According to TM, ZrMoSe$_{3}$Te (No. 156) has a density of states within about 0.2 eV of the Fermi level of 0.389 states/eV per atom.
Experiment gives Cd0.75Hg0.25Te (alloy, F-43m) an optical gap of 1.03 eV (film, electrodeposited, annealed at 300 C, optical absorption). At the HSE level, ordered Cd$_{0.75}$Hg$_{0.25}$Te (No. 160) shows a calculated smallest direct gap of 0.909 eV.
According to GGA-PBEsol, Ba2BiSbO6 (C2/m) (+3% uniaxial strain along [100], other dimensions held) has a static dielectric constant of 38.8.
According to rSCAN, TaZrWSi6 (Fmm2) has a density of states within about 0.2 eV of the Fermi level of 0.206 states/eV per atom.
According to GGA-PBEsol, ordered Ga$_{0.125}$Al$_{0.875}$As (No. 156) has a formation energy of -0.42 eV per atom.
As measured, unstrained Rb2ZrCl4Br2 (alloy, Fm-3m) has an optical gap of 3.78 eV (optical band gap). At the RS-DDH level, Rb$_{2}$ZrCl$_{4}$Br$_{2}$ (No. 139) (at the lattice parameters of Rb$_{2}$TiCl$_{4}$Br$_{2}$) shows a calculated smallest direct gap of 5.480 eV.
According to HSE, Ti4AlSiN2 (P-6m2) (remark: doubtful: it includes the strain energy of another functional's geometry) has a formation energy of -1.28 eV per atom.
At the DD-RSH-CAM+SOC level, Ag$_{2}$HgSiS$_{2}$Se$_{2}$ (No. 42) shows a calculated band gap of 1.30 eV.
At the WC level, Ta$_{2}$Nb$_{2}$VN$_{5}$ (No. 187) shows a density of states within about 0.2 eV of the Fermi level of 0.108 states/eV per atom.
According to r²SCAN, BaCaGeS4 (P21/m) has a calculated band gap of 2.85 eV.
Experiment gives unstrained FeC2N2S2 (C2/m) a volume of 16.92 Å³/atom (10 K, diffraction). According to rVV10, FeC$_{2}$N$_{2}$S$_{2}$ (No. 12) (ε_[100] = +0.75%, uniaxial) (remark: not the ground state) has a volume of 16.6 Å³ per atom.
According to PET-OMat-S (machine-learned potential), WPt3In2 (P4/mmm) has an elastic constant C44 of 25.81 GPa, a Poisson's ratio (Hill average) of 0.394, a longitudinal speed of sound in a polycrystal of 3.675 km/s, a transverse speed of sound in a polycrystal of 1.535 km/s and an elastic Debye temperature of 200.0 K.
At the HISS level, K₄OBrI (I4mm) shows a calculated band gap of 2.95 eV.
According to evGW0@PBEsol, POF (No. 33) has a calculated band gap of 6.48 eV.
According to HSE, Nb$_{7}$Ir (No. 139) has a density of states within about 0.2 eV of the Fermi level of 0.542 states/eV per atom.
At the GGA-PBEsol level, Zr$_{3}$Ru$_{2}$NbN$_{6}$ (No. 156) shows a formation energy of -1.06 eV per atom.